First-principles data

Q: What does PET-MAD-S 1.6 (machine-learned potential) give for hexagonal lithium niobite (P6₃/mmc) (biaxially strained by -2% in the (112̄0) plane)?
A: The volume is 9.3 Å³ per atom.
Experimentally, unstrained LiNbO2 (P63/mmc) has a volume of 9.66 Å³/atom (diffraction).

Task: estimate the DFT-PBEsol result for cubic lanthanum zinc zirconium oxide (La₂ZnZrO₆) (Fm3̄m).
Answer: volume 13.0 Å³ per atom

Task: estimate the DFT (r2SCAN) result for hexagonal scandium indium aluminum oxide (ScIn₂AlO₆) (P6̄m2).
Answer: volume 11.9 Å³ per atom

Task: estimate the rev-vdW-DF2 result for hexagonal GaBSb₂ (P6̄m2).
Answer: volume 22.5 Å³ per atom

Task: estimate the CHGNet 0.3.0 (machine-learned potential) result for cubic intermetallic AuIn₂ (Fm3̄m).
Answer: volume 25.0 Å³ per atom
Experimentally, it has a volume of 22.91 Å³/atom (diffraction).

Q: What does MACE-MPA-0 (machine-learned potential) give for cubic intermetallic Mn₂CoSn (F4̄3m)?
A: The volume is 13.8 Å³ per atom.

Q: What does DFT (r2SCAN) give for W3Hf4MoSi8 (Pm) (remark: doubtful: it relaxed to a cell whose proportions differ from the given one's by over 8%)?
A: The volume is 15.5 Å³ per atom.

Q: What does DFT-PBEsol give for tetragonal intermetallic Ta₂CuNiAl₈ (P4/mmm)?
A: The volume is 18.4 Å³ per atom.

Q: What does PET-OMat-S+D3(BJ) (machine-learned potential) give for Sr2ScTaO6 (P4/mmm)?
A: The volume is 13.4 Å³ per atom.

Q: What does SevenNet-l3i5 (machine-learned potential) give for tetragonal WSO₆ (P4mm)?
A: The volume is 12.0 Å³ per atom.

Q: What does PET-MAD-S 1.6 (machine-learned potential) give for orthorhombic Pb₂SbVO₆ (Amm2)?
A: The volume is 17.3 Å³ per atom.

Task: estimate the DFT-PBE result for orthorhombic tantalum vanadium selenide (TaVSe₅) (Cmmm).
Answer: volume 37.9 Å³ per atom

Task: estimate the rSCAN result for titanium mononitride (-1% uniaxial deformation along [001]).
Answer: volume 9.4 Å³ per atom
In experiments on unstrained TiN (Fm-3m), the volume is 9.49 Å³/atom (diffraction).

Task: estimate the DFT-PBEsol result for orthorhombic tungsten molybdenum selenide (WMoSe₆) (Pmma) (remark: doubtful: it relaxed to a cell whose proportions differ from the given one's by over 8%).
Answer: volume 33.6 Å³ per atom

Q: What does DFT-PBE give for PtPdSi2 (P21/m)?
A: The volume is 15.2 Å³ per atom.

Task: estimate the PET-OMat-S (machine-learned potential) result for GeSi5 (Imm2) (at 6 GPa).
Answer: volume 19.6 Å³ per atom

Q: What does DFT-PBEsol give for rhombohedral Co₄GeSi₃ (R3) (biaxially strained by -1.2% in the (101̄0) plane)?
A: The volume is 10.8 Å³ per atom.

Task: estimate the DFT-PBEsol result for hexagonal magnesium cobalt phosphide (Mg₅Co₉P₇) (P6̄) (-1% uniaxial deformation along [0001]).
Answer: volume 12.1 Å³ per atom

Task: estimate the DFT-PBE result for β-quartz GeO2 (P6222).
Answer: volume 16.9 Å³ per atom
Experimentally, GeO2 (P42/mnm) has a volume of 9.23 Å³/atom (diffraction).

Q: What does optB88-vdW give for rhombohedral intermetallic RuIr (R3̄m)?
A: The volume is 14.2 Å³ per atom.

Q: What does DFT-PBE give for monoclinic magnesium cadmium zinc oxide (Mg₃CdZn₄O₈) (Pm) (biaxially strained by +1.5% in the (001) plane)?
A: The volume is 13.0 Å³ per atom.

Task: estimate the Stillinger-Weber (force field) result for Hg2SSe (Cm).
Answer: volume 26.6 Å³ per atom

Task: estimate the CHGNet 0.3.0 (machine-learned potential) result for tetragonal TiCuLi₂NaSe₄ (P4̄2m) (at 1 GPa).
Answer: volume 24.1 Å³ per atom

Q: What does DFT-PBE give for β-tin(IV) nitride?
A: The volume is 17.2 Å³ per atom.